* orthorhombic PdGe: LDA density 9.63 g/cm³, energy above competing phases -69 meV/atom, states at Fermi level 0.25 per eV per atom
* SrMg₂Sb₂ (P3̄m1), face: (1 0 1), atoms: as cut: a search for surface states (r2SCAN) calculated gap at the face 1.35 eV
* Y3Ni19B10 (C2/m), (311) surface, no spin: r²SCAN surface energy 2.29 J/m2
* CaCuAs₂O₇ (P2₁/c): r²SCAN largest atomic moment 0.70 μB, magnetisation 0.00 T, lead of parallel spins over the best other order -1 meV per magnetic atom
* Sr₂YNbO₆ (P2₁/c): HSE06 calculated band gap 4.94 eV [measured: band gap 3.9 eV (powder, diffuse reflectance)]
* Cu₂MgIn₂S₅ (C222₁): HSE06 calculated band gap 1.60 eV
* AlB2-type YB₂: r²SCAN elongation of the equilibrium shape 1.17, flatness of the equilibrium shape 1, mean surface energy of the equilibrium shape 1.84 J/m², formation energy of a 5 nm particle -0.450 eV per atom, sphericity of the equilibrium shape 0.93
* Ta₄In (R3̄m): r²SCAN bulk modulus 181 GPa